Calculated properties

| Formula | Symmetry | System | experimental value | Functional | Remark | Result |
|---|---|---|---|---|---|---|
| NiSi | Pmmn, no. 59 | - | - | vdW-DF-cx | - | density of states within about 0.2 eV of the Fermi level 0.276 states/eV per atom; mean Fermi velocity 5.869 10⁵ m/s |
| AlGa4P5 | I-4m2, no. 119 | under 1.5 GPa | - | DFT-PBEsol | - | onset of strong absorption (10 per μm) 2.751 eV; reflectance at 589 nm 33.35 %; refractive index at 589 nm 3.734; extinction coefficient at 589 nm 0.038; extinction coefficient at 193 nm 2.834 |
| Ni5V | F-43m, no. 216 | - | - | DFT-PBEsol | - | density of states within about 0.2 eV of the Fermi level 0.820 states/eV per atom |
| InLaTeSe | Pm, no. 6 | - | - | DFT-HSE06 | - | mean distance from the In site to its 3 nearest neighbours 2.902 Å |
| Al2CuO4 | Fd-3m, no. 227 | -1% [001] uniaxial strain | - | DFT-PBEsol | - | density of states within about 0.4 eV of the Fermi level 0.480 states/eV per atom; spin polarisation near the Fermi level -70.01 %; largest spin moment on one atom 0.634 μB; energy relative to the unstrained cell 0.135 meV/atom; uniaxial stress, positive in tension -0.606 GPa |
| Pt3Pd3Ge8 | P2/m, no. 10 | - | - | DFT-PBEsol | - | density of states within about 0.4 eV of the Fermi level 0.352 states/eV per atom |
| B19 IrW | - | +2.4% [001] uniaxial strain | - | r2SCAN+D3(BJ) | - | density of states within about 0.2 eV of the Fermi level 0.639 states/eV per atom; energy relative to the unstrained cell 13.17 meV/atom; uniaxial stress, positive in tension 11.94 GPa |
| MoZr2Ge2 | P4/mbm, no. 127 | - | - | PET-OMAD-S (machine-learned potential) | - | shear modulus (Hill average) 96.67 GPa; Young's modulus (Hill average) 240.1 GPa; elastic constant C11 277.5 GPa; elastic constant C12 125.6 GPa; elastic constant C13 87.84 GPa; elastic constant C33 245.4 GPa |
| SnFe5 | P-3m1, no. 164 | ε_biax = -3% in the (0001) plane | - | DFT-PBEsol | - | density of states within about 0.2 eV of the Fermi level 0.762 states/eV per atom; spin polarisation near the Fermi level -26.86 %; largest spin moment on one atom 2.376 μB; mean in-plane stress, positive in tension -12.22 GPa |
| Mo3Pt3Co2 | Pmm2 | - | - | DFT-r2SCAN | - | calculated band gap 0.00 eV |
| NpSi2 | C2/c | +2% biaxial strain in the (010) plane | - | DFT-PBEsol | - | volume 18.2 Å³ per atom |
| Co2TaMg | Fm-3m, no. 225 | in the MgZrCo2 lattice | - | WC | - | magnetic moment 0.24 μB per atom |
| FeAcLiH6 | P3m1, no. 156 | ε = -1.5% along [0001], all other strain components zero | - | DFT-r2SCAN | - | electron effective mass 0.95 electron masses |
| CrNi5 | P4/mmm | - | - | DFT-PBEsol | - | lattice constant a 2.439 Å; lattice constant c 10.54 Å; density 9.149 g/cm³; mean distance to the nearest neighbour 2.439 Å |
| PbFI | - | freestanding sheet | - | DFT-PBEsol | - | lowest optical phonon at the zone centre (negative if imaginary) 38.49 cm⁻¹ |
| purple plague (AuAl2) | Fm-3m | +2% biaxial strain in the (111) plane | unstrained AuAl2 (Fm-3m): volume 18.00 Å³/atom (diffraction) | DFT-r2SCAN | - | volume 18.5 Å³ per atom |
| ZnAu2SiS4 | I-4, no. 82 | - | - | DFT-HSE06 | - | calculated band gap 1.63 eV |
| Al13P2 | R-3m, no. 166 | - | - | PET-MAD-S 1.6 (machine-learned potential) | - | elastic constant C44 16.25 GPa; Poisson's ratio (Hill average) 0.396; longitudinal speed of sound in a polycrystal 6.120 km/s; transverse speed of sound in a polycrystal 2.539 km/s; elastic Debye temperature 294.8 K |
| BiMgCsCl6 | P312, no. 149 | under 3 GPa | - | N12 | - | median energy of the optical transitions 8.739 eV |
| Cu3PtY2La2 | Pmm2, no. 25 | Pmm2-ordered, unlike-pair fraction 75% | - | r2SCAN+SOC | - | density of states within about 0.4 eV of the Fermi level 0.788 states/eV per atom |
| Al3Cu5Pt4 | P3m1, no. 156 | - | - | HISS+SOC | - | density of states within about 0.4 eV of the Fermi level 0.252 states/eV per atom |
| InSe | - | sheet, +1.6% uniaxial strain along a shortest lattice vector | - | vdW-DF-C09 | doubtful | hole mass (harmonic mean over directions) 4.029 m_e |
| O1-NiO2 | P-3m1 | -3% uniaxial strain along [0001] | - | DFT-PBEsol | - | calculated smallest direct gap 1.146 eV |
| C22H12N2O2S | P-1, no. 2 | under 1 GPa | - | HSE06+D3(BJ) | doubtful: the cell isn't fully relaxed | calculated band gap 1.51 eV |
| Co2Ti4ScY | Pm, no. 6 | under 2.5 GPa | - | DFT-r2SCAN | - | calculated band gap 0.00 eV |
| Cs2SrZn2S4 | C2/m | - | - | PET-MAD-S 1.6 (machine-learned potential) | - | volume 28.2 Å³ per atom |
| K4HClBr2 | P2/m, no. 10 | - | - | DFT-r2SCAN | without LO-TO splitting | highest zone-center phonon 487 cm⁻¹ |
| trigonal BaSi2 | P-3m1 | +1.5% biaxial strain in the (11-20) plane | - | PET-OMat-S (machine-learned potential) | - | energy relative to the unstrained cell 2.996 meV/atom; mean in-plane stress, positive in tension 1.255 GPa |
| Te | R-3, no. 148 | - | Te (hexagonal): band gap 0.32 eV (300 K, direct) | DFT-r2SCAN | - | calculated band gap 0.83 eV |
| ZnHg2Cd2Se3S2 | Cm, no. 8 | - | - | GW (G₀W₀@r2SCAN) | - | calculated band gap 0.86 eV |
| Ti5Rh4Pt | P4/mmm | on the lattice of Ti5Co4Pt | - | r2SCAN+rVV10 | - | density of states within about 0.2 eV of the Fermi level 1.160 states/eV per atom |
| Cd5SSe3Te | R3m, no. 160 | - | - | DFT-r2SCAN | - | formation energy -0.59 eV per atom |